Computed values

With DFT-LDA, we obtain for a 2D form of r-boron nitride (R3m) (1L) a reciprocal of the direction-averaged inverse hole effective mass of 0.618 m_e.
With PBE+D3(BJ), we obtain for TaNbS2Se2 (Cm) a mean interlayer spacing ⟨d⟩ of 6.070 Å.
With GGA-PBEsol, we obtain for the (11-20) surface of GaAl2P3 (P3m1) (9.7 Å film) a CBM depth below vacuum of 4.71 eV.
With PET-MAD-S 1.6 (machine-learned potential), we obtain for a neutral silicon-on-germanium antisite defect (next to 4 Ge) in rhombohedral ordered Ge$_{0.3}$Si$_{0.7}$ (R3m) (40-site supercell, μ_Si at the Si-rich limit) a formation energy of 0.00 eV.
With LAK, we obtain for a sheet of Sn2GeSe6 (P-31m) (1 layer) a CBM depth below vacuum of 5.21 eV.
With GGA-PBE, we obtain for a (100)-oriented orthorhombic Al$_3$As$_2$Sb surface (Imm2) (film thickness 4.1 Å) (remark: doubtful: it includes the strain energy of another functional's geometry) a surface formation energy of 0.54 J/m2.
With PET-OMat-S (machine-learned potential), we obtain for a (11-20)-oriented trigonal Ga$_2$NP surface (P3m1) (film thickness 5.3 Å) a surface formation energy of 0.55 J/m2.
With DFT-LDA, we obtain for a 2D form of monoclinic VHfS$_4$ (P2/m) (2-layer stack) an E$_{vac}$ − E$_F$ of 5.99 eV.
When ZrNi (Cmcm) is measured, the volume is 16.65 Å³/atom (diffraction). With SevenNet-0 (machine-learned potential), we obtain for B33 ZrNi (Cmcm) a cell volume per atom of 16.8 Å3/atom.
With GGA-PBEsol, we obtain for a (101)-oriented tetragonal NiCoSi$_4$ surface (P4/mmm) (film thickness 6.2 Å) an average nearest-neighbor distance of 2.275 Å, a z$_{max}$ − z$_{min}$ of the slab's atomic positions of 4.447 Å and a separation of the closest pair of atoms of 2.253 Å.
With GGA-PBE, we obtain for trigonal In$_6$PAs$_5$ (P3m1) a unit cell dimension a of 4.328 Å and a unit-cell edge length c of 21.36 Å.
With vdW-DF-cx, we obtain for monoclinic LuYCl$_6$ (C2) (remark: doubtful: it includes the strain energy of another functional's geometry) an E$_{form}$ of -2.55 eV atom⁻¹.